Calculated properties

- Ta3VO10 in Pm, pressure: 15 GPa: optB88-vdW+U hole mass (harmonic mean over directions) 2.207 m_e
- In2GaAlS6 in P-6m2: SevenNet-l3i5 (machine-learned potential) elastic constant C44 34.43 GPa, Poisson's ratio (Hill average) 0.350, longitudinal speed of sound in a polycrystal 5.212 km/s, transverse speed of sound in a polycrystal 2.502 km/s, elastic Debye temperature 301.1 K
- A15 Ta3Sn: GGA-PBE energy of formation 0.01 eV per atom
- Cs6O2ICl in P-6m2: RPBE calculated smallest direct gap 2.004 eV
- ordered CsBa1.5Sr1.5 in R3m, -2% uniaxial deformation along [0001]: PET-OMat-S (machine-learned potential) volume 66.1 Å³ per atom
- NiRu in R-3m: LAK (remark: doubtful: it includes the strain energy of another functional's geometry) energy of formation 0.24 eV per atom
- RhCo in Fd-3m: rSCAN calculated band gap 0.00 eV
- Cd6SnSe7 in I4/mmm: PET-OMat-S (machine-learned potential) bulk modulus 56 GPa
- Mn3Rh2Al3 in P-6m2: GGA-PBEsol calculated band gap 0.00 eV
- KO3Br in R3m, +0.8% uniaxial deformation along [1-100]: GGA-PBE density 2.978 g/cm³, mean distance to the nearest neighbour 1.930 Å, shortest distance from Br to its first shell of neighbours 1.691 Å, longest distance from Br to its first shell of neighbours 1.692 Å, mean transverse strain -0.244 % [measured: unstrained KO3Br (R3m): density 3.27 g/cm³]
- W3HfS8 in P-6m2: GFN1-xTB (tight binding) shear modulus (Hill average) 28.32 GPa, Young's modulus (Hill average) 73.06 GPa, elastic constant C11 165.6 GPa, elastic constant C12 51.68 GPa, elastic constant C13 15.25 GPa, elastic constant C33 76.87 GPa
- Sn4SeSTe2 in P4/mmm: PET-OMat-S (machine-learned potential) bulk modulus 50 GPa
- HgSiSb2 in R3m, pressure: 3 GPa: DFT-LDA calculated band gap 0.00 eV
- Hg2SnSe2Te in Imm2: GGA-PBEsol density 8.815 g/cm³, mean distance to the nearest neighbour 2.856 Å, lattice constant a 4.159 Å, lattice constant b 5.824 Å, lattice constant c 12.53 Å, mean distance from the Hg site to its 6 nearest neighbours 2.935 Å
- A-type Y2O3 in P-3m1, at 2.5 GPa: GLLB-SC calculated smallest direct gap 7.707 eV [measured: Y2O3 (cubic, Ia-3) at ambient pressure: band gap 5.6 eV]
- TiPbPBr, sheet: GGA-PBEsol net moment 0.10 μB per atom
- Ba2SrHfTi2O9 in Cmmm, biaxial ε_∥ = -2%, (001) plane: r2SCAN meta-GGA lattice constant a 5.583 Å, lattice constant b 16.72 Å, lattice constant c 4.097 Å, density 6.779 g/cm³, mean distance to the nearest neighbour 2.124 Å, shortest distance from Sr to its first shell of neighbours 2.764 Å
- ZrSn3S6Se2 in Cm: GGA-PBEsol volume 23.9 Å³ per atom
- Ruddlesden-Popper Sr2TiO4 in I4/mmm: GGA-PBEsol (remark: without LO-TO splitting) top optical phonon 558 cm⁻¹ [measured: highest zone-centre phonon 578 cm⁻¹ (powder, Raman)]
- W2MoS9 in Cmmm, at 4.5 GPa: GGA-PBE density of states within about 0.4 eV of the Fermi level 0.627 states/eV per atom
- PtCu3 in Pm-3m: GGA-PBE Poisson's ratio (Hill average) 0.351, longitudinal speed of sound in a polycrystal 4.430 km/s, transverse speed of sound in a polycrystal 2.121 km/s, elastic Debye temperature 302.3 K
- ZrO2 in Fm-3m: TPSS calculated smallest direct gap 4.047 eV [measured: ZrO2 (monoclinic, P21/c): smallest direct gap 5.3 eV (electron energy loss spectroscopy)]
- Cd2HgS3 in Imm2, biaxial ε_∥ = -2.25%, (001) plane: GGA-PBEsol lattice constant a 4.042 Å, lattice constant b 12.11 Å, lattice constant c 6.027 Å, density 5.871 g/cm³, mean distance to the nearest neighbour 2.516 Å, shortest distance from Cd to its first shell of neighbours 2.512 Å
- K2TeOF4 in Cmcm: PBE0@PBE calculated smallest direct gap 7.405 eV